Relaxed structures from a DFT study of interstitial As in HfSiO4 (I41/amd)

They can include metastable forms and reference structures, such as a clean host or a free molecule. Learned potentials proposed many of the starting structures, and made any amorphous part.

A periodic cell (AsHf42O168Si42, charge -1), relaxed in r2SCAN:
253
Lattice="-13.1625 0 5.9708 -6.5812 -13.1625 0 3.2906 3.2906 14.927" pbc="T T T"
O -4.494 -8.218 0.326
Si -3.29 -4.926 0.743
O -7.358 -12.578 1.086
O -6.645 -10.214 1.194
O -9.92 -12.729 1.804
O -3.284 -6.145 1.821
O -3.295 -3.719 1.835
Si -6.576 -4.926 2.237
Hf -3.286 -1.633 2.23
Si -6.597 -11.432 2.301
O -1.181 -1.692 2.638
O -5.358 -1.649 2.649
O -7.798 -8.187 2.663
O -5.358 -8.207 2.676
O -11.935 -11.514 3.308
O -7.794 -4.936 3.311
O -5.359 -4.922 3.315
O -7.799 -11.46 3.41
O -5.41 -11.165 3.502
Hf -9.859 -11.514 3.733
Si -6.586 -8.199 3.747
Hf -9.865 -4.947 3.716
Hf -3.288 -4.923 3.732
Si -6.574 -1.643 3.726
O -9.874 -7.015 4.146
O -9.802 -2.877 4.083
O -3.276 -2.856 4.148
O -3.274 -0.428 4.133
O -9.867 -9.446 4.151
O -3.291 -6.994 4.151
O -13.152 -9.452 4.799
O -13.158 -7.027 4.807
O -6.571 -6.971 4.813
O -6.575 -2.861 4.802
O -6.56 -0.431 4.808
O 0.06 -0.442 4.762
O -6.651 -9.37 4.879
Hf -13.132 -11.524 5.206
Hf -6.58 -11.481 5.242
Si -9.875 -8.23 5.228
Hf -13.162 -4.974 5.216
Hf -6.576 -4.925 5.226
Si -9.85 -1.712 5.219
Si -3.28 -1.637 5.222
O -17.503 -11.121 5.494
O -15.147 -11.486 5.635
O -11.079 -11.522 5.636
O -11.081 -4.957 5.636
O -8.65 -4.948 5.632
O -4.504 -4.925 5.641
O -2.074 -4.948 5.645
O -8.657 -11.529 5.667
O -15.233 -8.231 6.302
O -11.096 -8.245 6.302
O -8.671 -8.211 6.32
O -4.51 -8.213 6.314
O -11.025 -2.002 6.29
O -8.623 -1.674 6.291
O -4.5 -1.646 6.297
O -2.074 -1.616 6.311
Si -9.875 -11.525 6.727
Si -16.391 -11.389 6.659
Hf -13.162 -8.253 6.716
Hf -6.592 -8.214 6.724
Si -9.862 -4.974 6.713
Si -3.29 -4.936 6.723
Hf -13.249 -1.778 6.68
Hf -6.572 -1.643 6.714
O -13.151 -10.31 7.138
O -6.583 -10.298 7.146
O -13.157 -6.203 7.139
O -6.577 -6.146 7.134
O -13.186 -3.808 7.096
O -6.578 -3.718 7.135
O -6.564 0.417 7.138
O 0.004 0.42 7.128
As -11.953 0.276 7.234
O -9.827 0.439 7.673
O -16.409 -10.281 7.842
O -9.881 -10.309 7.806
O -9.882 -6.187 7.792
O -3.296 -6.149 7.806
O -9.79 -3.794 7.834
O -3.281 -3.717 7.797
O -3.312 0.425 7.809
Si -13.173 -11.528 8.213
Hf -16.455 -8.204 8.219
Hf -9.878 -8.241 8.214
Hf -3.292 -8.226 8.226
Si -13.156 -4.985 8.216
Si -6.573 -4.935 8.215
Hf -9.869 -1.761 8.199
Hf -3.286 -1.648 8.21
Si -0.004 1.635 8.208
O -14.383 -8.231 8.627
O -11.948 -8.247 8.633
O -7.803 -8.228 8.627
O -5.366 -8.226 8.627
O -7.796 -1.651 8.617
O -5.36 -1.655 8.623
O -1.213 -1.646 8.618
O -11.876 -2.059 8.748
O -14.397 -11.531 9.288
O -11.959 -11.519 9.298
O -14.375 -4.953 9.292
O -11.941 -4.971 9.296
O -7.783 -4.96 9.3
O -5.354 -4.93 9.29
O -1.223 1.633 9.286
O 1.214 1.639 9.282
Hf -16.487 -11.468 9.747
Si -13.168 -8.237 9.706
Si -6.584 -8.231 9.703
Hf -9.86 -4.957 9.713
Hf -3.284 -4.945 9.712
Si -13.127 -1.716 9.704
Si -6.581 -1.65 9.697
Si 0.006 -1.644 9.692
Hf -3.3 1.638 9.704
O -9.876 -9.455 10.122
O -16.42 -9.42 10.147
O -9.875 -7.023 10.117
O -3.279 -7.021 10.123
O -9.774 -2.881 10.136
O -3.283 -2.866 10.116
O -9.924 -0.428 10.061
O -3.291 -0.434 10.116
O -13.177 -9.453 10.787
O -6.594 -9.452 10.772
O -13.169 -7.021 10.787
O -6.583 -7.012 10.776
O -13.25 -2.879 10.844
O -6.584 -2.862 10.78
O -6.578 -0.431 10.773
O 0.003 -0.428 10.77
Si -16.452 -8.2 11.213
Si -9.879 -8.237 11.198
Si -3.285 -8.243 11.21
Hf -13.166 -4.944 11.207
Hf -6.579 -4.938 11.195
Si -3.289 -1.65 11.194
Si -9.867 -1.629 11.171
Hf -6.585 1.639 11.191
Hf -0.009 1.647 11.186
O -15.239 -11.523 11.608
O -8.657 -4.956 11.606
O -11.089 -4.93 11.608
O -4.502 -4.936 11.606
O -2.067 -4.939 11.61
O -4.516 1.638 11.606
O -2.086 1.644 11.604
O 2.062 1.618 11.582
O -17.657 -11.535 11.65
O -15.238 -8.202 12.292
O -11.1 -8.232 12.27
O -8.668 -8.228 12.277
O -4.522 -8.239 12.252
O -11.081 -1.66 12.256
O -8.655 -1.593 12.261
O -4.509 -1.645 12.268
O -2.074 -1.641 12.272
Hf -13.167 -8.233 12.694
Hf -6.584 -8.206 12.68
Si -9.871 -4.938 12.685
Si -3.286 -4.94 12.69
Hf -13.16 -1.647 12.675
Hf -6.582 -1.643 12.679
Hf -0.001 -1.639 12.678
Si -9.856 1.641 12.71
Si -3.301 1.643 12.685
O -13.171 -10.306 13.103
O -6.591 -10.297 13.103
O -13.159 -6.157 13.104
O -6.614 -6.118 13.068
O -13.156 -3.722 13.118
O -6.585 -3.704 13.098
O -6.586 0.428 13.099
O -0.031 0.432 13.078
O -16.438 -10.298 13.774
O -9.892 -10.302 13.76
O -9.885 -6.152 13.765
O -3.297 -6.14 13.777
O -9.856 -3.717 13.756
O -3.284 -3.707 13.754
O -9.855 0.427 13.785
O -3.302 0.427 13.761
Hf -9.876 -8.229 14.178
Si -13.159 -4.942 14.186
Si -6.583 -4.925 14.172
Hf -9.867 -1.647 14.171
Hf -3.289 -1.642 14.179
Si -6.588 1.641 14.183
Si -0.044 1.638 14.166
Hf -3.329 -8.232 14.256
O -5.461 -8.065 14.487
O -14.38 -8.237 14.598
O -11.951 -8.235 14.592
O -7.837 -8.223 14.605
O -7.796 -1.656 14.581
O -11.938 -1.648 14.586
O -5.363 -1.647 14.587
O -1.219 -1.623 14.596
O -1.254 1.648 15.246
O -14.376 -4.944 15.261
O -11.939 -4.94 15.259
O -7.795 -4.942 15.255
O -5.368 -4.913 15.253
O -7.802 1.641 15.265
O -5.372 1.639 15.259
O 1.15 1.557 15.259
Si -13.163 -8.24 15.676
Si -6.588 -8.211 15.655
Hf -9.863 -4.939 15.669
Hf -3.287 -4.925 15.663
Si -6.582 -1.65 15.662
Hf -9.876 1.641 15.68
Hf -3.303 1.651 15.672
O -16.456 -9.452 16.084
O -9.876 -9.443 16.08
O -9.875 -7.007 16.086
O -9.857 -2.866 16.072
O -3.279 -2.847 16.081
O -9.869 -0.439 16.085
O -3.298 -0.418 16.087
O -13.16 -7.013 16.741
O -13.161 -2.858 16.744
O -6.581 -2.863 16.748
O -6.59 -0.431 16.731
O -13.157 -9.457 16.753
O -6.563 -7.01 16.759
Si -9.864 -8.228 17.159
Hf -13.147 -4.927 17.159
Hf -6.567 -4.941 17.163
Si -9.868 -1.657 17.159
Hf -6.586 1.644 17.17
O -11.064 -4.911 17.557
O -8.638 -4.944 17.576
O -8.665 1.629 17.585
O -4.504 1.667 17.578
O -15.226 -8.267 18.241
O -11.075 -8.238 18.236
O -11.089 -1.671 18.233
O -8.652 -1.661 18.241
Hf -13.153 -8.188 18.647
Si -9.859 -4.945 18.648
Si -9.898 1.627 18.648
O -13.06 -6.079 18.996
O -13.171 -3.685 19.077
O -6.625 2.859 19.134
O -9.909 0.381 19.701
O -9.962 2.823 19.726
Si -13.15 -4.919 20.137
O -11.95 -1.648 20.555

A periodic cell (AsHf42O168Si42, charge +1), relaxed in r2SCAN with forces of up to 0.13 eV/Å left:
253
Lattice="-13.1625 0 5.9708 -6.5812 -13.1625 0 3.2906 3.2906 14.927" pbc="T T T"
O -4.521 -8.195 0.326
Si -3.373 -5.039 0.732
O -6.606 -10.363 1.123
O -6.592 -12.772 1.167
O -3.748 -3.718 1.74
O -9.884 -12.715 1.836
O -3.327 -6.13 1.926
Si -6.593 -11.545 2.237
Si -5.42 -3.79 2.235
Hf -3.202 -1.545 2.251
As -6.36 -5.862 2.445
O -5.326 -8.454 2.65
O -7.797 -8.295 2.646
O -1.193 -1.635 2.638
O -5.403 -2.05 2.731
O -11.945 -11.481 3.314
O -7.813 -11.53 3.31
O -7.696 -4.994 3.408
Hf -9.879 -11.477 3.746
Si -6.551 -8.197 3.716
Hf -9.806 -4.938 3.731
O -5.145 -4.301 3.803
Si -6.695 -1.665 3.767
Hf -3.2 -5.002 3.964
O -9.851 -7.004 4.143
O -3.078 -2.843 4.112
O -3.341 -0.435 4.124
O -9.881 -9.431 4.152
O -3.318 -7.055 4.185
O -9.844 -2.86 4.153
O -6.516 -0.402 4.746
O -13.166 -9.433 4.817
O -6.596 -9.435 4.813
O -13.173 -7.005 4.827
O -0.012 -0.424 4.809
O -6.538 -7.045 4.911
O -6.828 -2.805 4.904
Hf -13.168 -11.497 5.212
Hf -6.588 -11.492 5.22
Si -9.872 -8.213 5.231
Hf -13.151 -4.943 5.244
Si -3.266 -1.66 5.214
Si -9.872 -1.644 5.233
Hf -6.581 -4.905 5.326
O -17.674 -11.536 5.641
O -15.241 -11.536 5.629
O -11.097 -11.506 5.631
O -8.669 -11.52 5.628
O -11.091 -4.934 5.645
O -2.026 -4.97 5.716
O -8.66 -4.926 5.666
O -4.454 -5.106 5.804
O -4.494 -8.275 6.347
O -15.254 -8.211 6.318
O -11.097 -8.211 6.302
O -8.668 -8.225 6.321
O -11.097 -1.662 6.301
O -4.515 -1.724 6.256
O -8.678 -1.589 6.337
O -2.077 -1.618 6.321
Si -16.454 -11.537 6.714
Si -9.882 -11.518 6.711
Hf -13.167 -8.225 6.726
Hf -6.583 -8.235 6.722
Si -9.884 -4.931 6.731
Hf -13.142 -1.663 6.712
Hf -6.596 -1.636 6.731
Si -3.231 -4.991 6.828
O -13.185 -10.297 7.123
O -6.592 -10.309 7.128
O -13.175 -6.151 7.149
O -13.163 -3.722 7.149
O -6.591 0.432 7.104
O -0.005 0.426 7.128
O -6.606 -6.156 7.176
O -6.562 -3.72 7.163
O -16.435 -10.317 7.787
O -9.881 -10.302 7.791
O -9.88 -6.146 7.81
O -9.875 -3.714 7.809
O -3.246 -3.735 7.838
O -9.887 0.421 7.804
O -3.314 0.42 7.778
O -3.196 -6.192 7.896
Si -13.181 -11.519 8.195
Hf -16.458 -8.28 8.221
Hf -3.29 -8.263 8.246
Hf -9.872 -8.22 8.21
Si -13.16 -4.937 8.227
Si -6.57 -4.941 8.244
Hf -3.287 -1.653 8.209
Hf -9.869 -1.646 8.223
Si -0.011 1.64 8.207
O -14.387 -8.219 8.633
O -11.954 -8.219 8.621
O -7.805 -8.237 8.632
O -5.364 -8.238 8.64
O -11.941 -1.657 8.628
O -7.79 -1.649 8.625
O -5.361 -1.644 8.611
O -1.217 -1.642 8.63
O -18.539 -11.531 9.284
O -14.393 -11.53 9.28
O -11.962 -11.519 9.262
O -14.392 -4.901 9.294
O -11.948 -4.938 9.308
O -7.791 -4.923 9.312
O -5.345 -4.943 9.302
O -1.23 1.637 9.281
O 1.199 1.64 9.296
Hf -16.468 -11.536 9.704
Hf -9.89 -11.507 9.671
Si -13.165 -8.217 9.706
Si -6.587 -8.232 9.707
Hf -3.268 -4.961 9.734
Hf -9.858 -4.931 9.704
Si -13.146 -1.645 9.716
Si -6.571 -1.65 9.703
Si -0.002 -1.642 9.71
O -16.425 -9.476 10.132
O -9.886 -9.431 10.106
O -9.872 -6.997 10.116
O -3.289 -7.043 10.149
O -9.87 -2.864 10.126
O -3.29 -2.867 10.12
O -9.875 -0.437 10.121
O -3.301 -0.424 10.097
O -13.168 -9.434 10.78
O -6.592 -9.448 10.791
O -13.174 -6.995 10.782
O -6.584 -7.017 10.787
O -13.161 -2.865 10.789
O -6.571 -2.864 10.783
O -6.582 -0.429 10.774
O -0.002 -0.429 10.798
Hf -13.19 -11.513 11.171
Si -16.455 -8.28 11.231
Si -3.296 -8.26 11.214
Si -9.879 -8.217 11.188
Hf -13.102 -4.929 11.22
Hf -6.573 -4.941 11.198
Si -9.877 -1.65 11.206
Si -3.296 -1.638 11.177
Hf -0.019 1.648 11.197
O -17.683 -11.527 11.608
O -15.256 -11.532 11.604
O -4.5 -4.987 11.591
O -2.057 -4.986 11.586
O -11.069 -4.923 11.616
O -8.644 -4.922 11.616
O 2.05 1.621 11.623
O -4.537 1.683 11.553
O -2.09 1.681 11.572
O -4.513 -8.264 12.291
O -15.229 -8.236 12.293
O -11.095 -8.199 12.27
O -8.665 -8.218 12.272
O -11.095 -1.648 12.281
O -8.662 -1.648 12.284
O -4.52 -1.64 12.251
O -2.082 -1.623 12.255
Si -3.323 1.681 12.617
Hf -13.166 -8.225 12.693
Hf -6.588 -8.231 12.684
Si -3.278 -4.976 12.652
Si -9.853 -4.915 12.695
Hf -0.02 -1.653 12.681
Hf -13.159 -1.634 12.694
Hf -6.601 -1.635 12.683
Si -9.887 1.628 12.689
O -13.198 -10.292 13.087
O -6.585 -10.311 13.109
O -6.606 -6.158 13.088
O -13.129 -6.15 13.114
O -13.141 -3.717 13.109
O -6.567 -3.719 13.108
O -6.629 0.444 13.07
O -0.071 0.414 13.146
O -9.915 -10.256 13.704
O -3.285 -6.188 13.745
O -3.276 -3.739 13.667
O -3.34 0.471 13.68
O -16.456 -10.325 13.777
O -9.865 -6.134 13.768
O -9.868 -3.707 13.779
O -9.89 0.415 13.773
Hf -3.355 -1.649 14.121
Hf -3.298 -8.272 14.182
Hf -9.873 -8.171 14.165
Si -13.14 -4.932 14.193
Si -6.601 -4.948 14.172
Hf -9.874 -1.644 14.201
Si -6.646 1.651 14.155
Si -0.043 1.651 14.202
O -5.407 -1.534 14.537
O -14.37 -8.241 14.603
O -11.935 -8.237 14.603
O -7.809 -8.216 14.592
O -5.377 -8.242 14.598
O -1.276 -1.798 14.574
O -11.95 -1.638 14.602
O -7.814 -1.644 14.618
O -5.388 -5.031 15.241
O -5.419 1.671 15.221
O -14.351 -4.929 15.274
O -11.926 -4.929 15.273
O -7.807 -4.921 15.261
O -7.831 1.63 15.266
O 1.18 1.596 15.297
O -1.246 1.759 15.297
Hf -3.391 1.763 15.51
Hf -3.326 -5.036 15.585
Si -13.156 -8.231 15.679
Si -6.594 -8.205 15.669
Hf -9.863 -4.915 15.691
Si -6.571 -1.626 15.67
Hf -9.898 1.624 15.679
O -3.687 -2.966 15.781
O -3.165 -0.22 15.923
O -16.459 -9.474 16.101
O -9.832 -9.422 16.101
O -9.878 -6.989 16.081
O -9.886 -2.858 16.11
O -9.888 -0.433 16.11
O -6.529 -2.855 16.739
O -13.167 -9.449 16.757
O -13.154 -7.016 16.76
O -6.601 -7.007 16.762
O -13.16 -2.857 16.763
O -6.549 -0.424 16.767
Si -9.871 -8.193 17.167
Hf -13.143 -4.942 17.166
Hf -6.567 -4.93 17.162
Si -9.868 -1.646 17.196
Hf -6.611 1.646 17.169
O -4.517 1.712 17.531
O -11.079 -4.935 17.589
O -8.645 -4.921 17.592
O -8.67 1.628 17.595
O -11.089 -8.214 18.241
O -15.24 -8.266 18.261
O -11.088 -1.644 18.286
O -8.639 -1.65 18.258
Hf -13.167 -8.231 18.66
Si -9.864 -4.925 18.666
Si -9.893 1.62 18.663
O -13.168 -6.158 19.083
O -13.142 -3.722 19.064
O -6.586 2.856 19.072
O -9.89 0.413 19.753
O -9.896 2.83 19.751
Si -13.168 -4.933 20.15
O -11.981 -1.611 20.646

A periodic cell (AsHf16O64Si16, charge +3), relaxed in r2SCAN with forces of up to 0.19 eV/Å left:
97
Lattice="6.5812 -6.5812 5.9708 6.5812 6.5812 5.9708 -6.5812 -6.5812 5.9708" pbc="T T T"
As 1.641 0.269 1.489
O -1.228 -1.697 2.643
O 1.204 -1.728 2.668
Si -0.027 -1.655 3.748
Hf 3.428 1.708 3.78
O 3.329 -2.857 4.148
O 3.271 -0.419 4.074
O -0.014 -2.854 4.831
O -0.002 -0.387 4.772
Hf 0.032 -4.925 5.204
Si 3.28 -1.606 5.209
O -2.066 -4.816 5.504
O 2.07 1.648 5.54
O 2.053 -4.928 5.645
O 4.45 -4.927 5.599
O 4.507 1.653 5.631
O -4.575 -5.012 6.064
O 2.066 -1.634 6.286
O 4.501 -1.575 6.28
Si 3.263 -4.926 6.723
Si -3.054 -4.749 6.722
Hf 0.001 -1.643 6.732
Hf 6.578 -1.59 6.705
Si 3.252 1.651 6.673
Hf 6.455 4.772 6.678
O -0.023 -6.136 7.121
O -0.019 -3.707 7.138
O 6.389 -3.63 7.082
O 6.619 0.43 7.108
O 6.585 2.82 7.1
O 6.264 -6.05 7.168
O -2.981 -6.054 7.756
O 3.313 -6.137 7.804
O 3.31 -3.709 7.787
O -3.098 -3.633 7.845
O 3.25 0.448 7.768
O 3.256 2.864 7.76
Hf -3.163 -8.391 8.245
Hf 3.27 -8.207 8.222
Si 0.028 -4.926 8.202
Si 6.34 -4.747 8.203
Hf 3.291 -1.644 8.192
Si 6.603 1.62 8.196
O -1.181 -8.243 8.625
O 1.231 -8.194 8.612
O 7.793 -1.662 8.614
O -1.209 -1.575 8.646
O 1.226 -1.633 8.638
O 5.356 -1.618 8.63
O 7.863 -5.017 8.856
O 5.372 1.633 9.23
O -1.16 -4.928 9.325
O 1.237 -4.928 9.28
O 7.795 1.654 9.293
O 5.356 -4.815 9.423
Hf 3.347 1.647 9.582
Si 0.039 -8.214 9.7
Hf 3.259 -4.926 9.721
Si 0.012 -1.606 9.716
Si 6.582 -1.648 9.701
Hf 9.842 1.625 9.72
O 3.241 -9.467 10.125
O 3.3 -7.012 10.113
O 3.305 -2.854 10.092
O 9.847 -2.852 10.13
O 9.855 -0.419 10.126
O 3.292 -0.387 10.155
O 0.024 -9.433 10.765
O 0.017 -7 10.77
O -0.037 -2.857 10.776
O 6.634 -2.886 10.77
O 6.575 -0.431 10.783
O 0.023 -0.42 10.852
Hf -0.138 -11.453 11.145
Si 3.292 -8.229 11.194
Hf 0.03 -4.956 11.176
Si 3.32 -1.656 11.177
Si 9.834 -1.633 11.195
Hf 6.524 -4.933 11.314
O 2.077 -4.927 11.603
O 4.5 -4.948 11.666
O 2.08 -8.244 12.281
O 4.517 -8.2 12.267
O 2.092 -1.737 12.259
O 4.522 -1.698 12.281
O 11.055 -1.664 12.269
O 8.643 -1.613 12.284
Si 3.269 -4.962 12.7
Hf 6.604 -1.625 12.674
O 6.622 -6.133 13.128
O 6.617 -3.717 13.136
O 3.253 -6.153 13.787
O 3.288 -3.762 13.797
Hf 3.295 -8.173 14.19
Si 6.62 -4.93 14.223
O 5.365 -4.93 15.265
O 7.802 -4.933 15.356

A periodic cell (AsHf16O64Si16, charge +5), relaxed in r2SCAN with forces of up to 0.23 eV/Å left:
97
Lattice="6.5812 -6.5812 5.9708 6.5812 6.5812 5.9708 -6.5812 -6.5812 5.9708" pbc="T T T"
O 1.179 -1.718 2.572
O -1.242 -1.3 2.76
Si 0.135 -1.642 3.78
Hf 3.361 1.55 3.848
O 3.248 -2.892 4.129
O 3.251 -0.474 4.152
O -0.044 -2.866 4.781
O 0.126 -0.387 4.78
Hf -0.004 -4.955 5.217
Si 3.253 -1.697 5.216
O -4.53 -5.094 5.607
O 2.084 -4.994 5.65
O -2.083 -4.891 5.669
O 4.564 -4.822 5.652
O 2.095 1.627 5.672
O 4.521 1.566 5.664
O 2.058 -1.7 6.302
O 4.476 -1.701 6.28
Hf 6.499 -1.589 6.583
Hf 6.681 4.766 6.552
Si -3.321 -5.043 6.673
Si 3.308 -4.815 6.651
Hf 0.02 -1.66 6.71
Si 3.301 1.583 6.744
O 6.524 -6.259 7.061
O -0.016 -6.165 7.098
O 0.013 -3.727 7.111
O 6.765 -3.675 7.051
O 6.626 0.395 7.14
O 6.515 2.822 7.13
O 3.65 -6.193 7.67
O -3.687 -3.716 7.69
O -3.272 -6.136 7.847
O 3.295 0.384 7.812
O 3.324 2.802 7.823
O 3.231 -3.772 7.859
Hf 3.127 -8.405 8.2
Hf -3.283 -8.242 8.202
As 5.329 -6.202 8.2
Si -0.022 -4.95 8.177
Si 7.862 -3.669 8.201
Hf 3.289 -1.653 8.201
Si 6.58 1.608 8.226
O -1.246 -8.237 8.59
O 1.172 -8.204 8.58
O -1.18 -1.681 8.58
O 1.242 -1.65 8.597
O 5.395 -1.641 8.556
O 7.816 -2.055 8.712
O 1.19 -5.018 9.273
O 5.272 -5.008 9.341
O -1.237 -4.904 9.262
O 5.365 1.616 9.305
O 7.803 1.642 9.291
O 7.856 -4.766 9.351
Si -0.047 -8.229 9.659
Si 0.037 -1.658 9.662
Si 6.489 -1.69 9.729
Hf 3.299 1.604 9.71
Hf 9.871 1.65 9.696
Hf 3.134 -4.851 9.848
O 3.247 -9.431 10.11
O 3.224 -6.988 10.061
O 9.969 -2.899 10.078
O 3.313 -2.845 10.128
O 9.913 -0.459 10.115
O 3.346 -0.434 10.093
O -0.001 -9.436 10.73
O -0.066 -7.01 10.74
O 0.061 -2.909 10.721
O 6.639 -0.451 10.733
O 6.438 -2.899 10.795
O 0 -0.466 10.752
Hf 0.02 -11.503 11.113
Si 3.25 -8.186 11.184
Hf -0.026 -4.974 11.186
Si 9.927 -1.7 11.188
Si 3.333 -1.618 11.187
Hf 6.61 -4.928 11.26
O 4.483 -4.948 11.621
O 2.041 -4.891 11.652
O 2.106 -1.635 12.245
O 4.491 -8.201 12.259
O 2.052 -8.142 12.295
O 8.681 -1.704 12.262
O 11.125 -1.728 12.312
O 4.516 -1.607 12.28
Si 3.291 -4.913 12.712
Hf 6.555 -1.651 12.662
O 6.572 -6.163 13.091
O 6.599 -3.728 13.099
O 3.271 -6.13 13.793
O 3.297 -3.709 13.778
Hf 3.425 -8.108 14.173
Si 6.582 -4.949 14.172
O 7.803 -4.934 15.246
O 5.367 -4.957 15.253
